NiAs-type cobalt monoantimonide / PET-OMAD-S (machine-learned potential) / B_0: 136 GPa
BaSr₃H₄N₄ (No. 44) / DD-r²SCANH+SOC / computed minimum vertical band gap: 3.300 eV
BaMoAsO6 (P312) / r2SCAN meta-GGA / ρ_calc: 5.135 g cm⁻³ / mean nearest-neighbour (NN) spacing: 1.959 Å / lattice parameter a: 5.158 Å / unit-cell parameter c: 5.673 Å / average distance from the As site to its 6 nearest neighbors: 1.850 Å
SnGe2STe2 (P3m1), at 4 GPa / r²SCAN-L / average volume per atom: 25.0 Å^3/atom
AuAgIn₂ (No. 6) / DFT (PBEsol) (remark: doubtful: it relaxed to a cell whose proportions differ from the given one's by over 8%) / electronic density of states near the Fermi level (within about 0.2 eV): 0.286 states/eV per atom / average band velocity magnitude at E_F: 10.94 10⁵ m/s / modulus of rigidity (Hill average): 21.64 GPa / modulus of elasticity (Hill average): 59.60 GPa / Drude ħω_p (rms average over x, y and z): 7.534 eV / ⟨ρλ⟩ (orientational average): 10.83 10⁻¹⁶ Ω m²
A15 iron, -1.2% biaxial strain in the (001) plane / r2SCAN meta-GGA / total magnetic moment per atom: 2.66 Bohr magnetons per atom [observed: unstrained Fe (phase not stated): saturation moment per atom 2.2 μB (300 K, bulk value)]
MgCd₂BeSe₄ (No. 6) / DFT (PBEsol) / E_form: -0.73 eV/atom
MoCuAl (Imma) / DFT (PBEsol) / electronic density of states near the Fermi level (within about 0.2 eV): 0.462 states/eV per atom / modulus of rigidity (Hill average): 113.9 GPa / modulus of elasticity (Hill average): 286.4 GPa / Drude ħω_p (rms average over x, y and z): 3.306 eV / ⟨ρλ⟩ (orientational average): 17.41 10⁻¹⁶ Ω m² / Poisson's ratio (Voigt–Reuss–Hill average): 0.258
AgInC₄P₂N₂ (No. 35) / PET-OMAD-S (machine-learned potential) / modulus of rigidity (Hill average): 1.37 GPa / modulus of elasticity (Hill average): 4.04 GPa / Poisson's ratio (Voigt–Reuss–Hill average): 0.474 / aggregate compressional wave velocity V_P: 3.766 km/s / shear sound speed (polycrystalline): 0.829 km/s / θ_D^el: 90.75 K
rock-salt magnesium oxide / DD-r²SCANH / computed minimum vertical band gap: 8.622 eV [observed: band gap 7.77 eV (reflectance)]
δ′-NbN (P63/mmc), -0.5% biaxial strain in the (11-20) plane / DFT (PBEsol) / lowest optical-branch frequency at the BZ center (negative for an imaginary mode): 177.8 cm⁻¹
Ag₃Cd₂BiO₆ (No. 12) / HSE06 hybrid DFT / average volume per atom: 15.8 Å^3/atom
Cs₂LiInCl₆ (No. 164) / DFT (PBEsol) / average electron effective mass: 0.67 m₀
CdPb₃Sn₂S₆ (No. 6), at 3 GPa / HSE06 hybrid DFT / computed band gap E_g: 0.00 eV
scandium(III) telluride (Sc₂Te₃) (No. 15), at 2 GPa / r2SCAN meta-GGA / average volume per atom: 29.0 Å^3/atom [observed: Sc2Te3 (Fddd) at ambient pressure: volume 29.41 Å³/atom (298 K, diffraction)]
K₂Li₂HfSe₄ (No. 12) / PET-OMat-S (machine-learned potential) / lowest optical-branch frequency at the BZ center (negative for an imaginary mode): 43.53 cm⁻¹
ZrTiAg (No. 107), -1% uniaxial strain along [100] / r²SCAN+D3(BJ) / electronic density of states near the Fermi level (within about 0.2 eV): 0.646 states/eV per atom / average band velocity magnitude at E_F: 3.435 10⁵ m/s / E_strained − E_unstrained: 0.675 meV/atom / uniaxial tensile stress (negative in compression): -1.169 GPa
Ca₂Pt₃Ag (No. 166) / PET-OMAD-S (machine-learned potential) / average volume per atom: 18.8 Å^3/atom
V2MoO8 (Cmm2), -1% uniaxial strain along [100] / DD-r²SCANH / computed band gap E_g: 2.71 eV
HfSn₂S₆ (No. 148) / PET-OMAD-S+D3(BJ) (machine-learned potential) / average volume per atom: 21.1 Å^3/atom
IST (In₃SbTe₂) (No. 71), at 1.5 GPa / r²SCAN+SOC / electronic density of states near the Fermi level (within about 0.2 eV): 0.271 states/eV per atom
SrCaSc₄O₈ (No. 216), +2.25% biaxial strain in the (110) plane / rigid-ion Morse (force field) (remark: without LO-TO splitting) / highest Γ-point phonon frequency: 769 cm⁻¹
Cs₂KRbSe₂ (No. 115), on the lattice of Cs2KRbTe2 / r2SCAN meta-GGA (remark: without LO-TO splitting) / highest Γ-point phonon frequency: 86 cm⁻¹
SrGaAlTe₄ (No. 125) / r²SCANh / computed band gap E_g: 1.75 eV